Calculations on InN with PBE yield a volume of 16.0 Å³/atom. Experimentally, it has a volume of 15.39 Å³/atom (diffraction).

With SevenNet-l3i5 (machine-learned potential), we obtain for SnNi2Sc2 in P4/mbm a volume of 17.1 Å³/atom. When it is measured, the volume is 17.00 Å³/atom (diffraction).

With r2SCAN, we obtain for VHfSi(100) in P4/nmm (9.1 Å slab) an electron work function of 4.15 eV.

Calculations on the (100) surface of TaW in Cmmm (6.4 Å film) with LDA yield an average nearest-neighbor distance of 2.623 Å, a height difference between the highest and lowest nuclei in the film of 4.667 Å and a shortest interatomic distance of 2.608 Å.

With PBE, we obtain for Sc2AlInO6 in Cm a density of 4.559 g/cm3, an average nearest-neighbor distance of 1.983 Å, an a-axis length of 11.42 Å, a b of 3.153 Å, a unit-cell parameter c of 6.874 Å and a β (conventional cell) of 105.3 deg.

With SCAN, we obtain for 4H-SnS2 a calculated bandgap of 1.33 eV. When it is measured, the band gap is 2.22 eV (4-layer polytype, optical absorption).

With HSE06@PBE, we obtain for AlN(11-20) (4.7 Å slab) a calculated direct gap Eg,dir of 3.294 eV. In experiments on bulk AlN (P63mc), the band gap is 6.28 eV.

Calculations on substitutional C on the P site (CP) in In3PAs2 in P3m1 (1 out of 4) with PBEsol yield an a-axis length of 4.183 Å, a unit-cell parameter c of 10.37 Å, an average of the 4 shortest interatomic distances from the doping site of 2.227 Å and an atomic volume change ΔΩ/Ω0 of -3.974 %.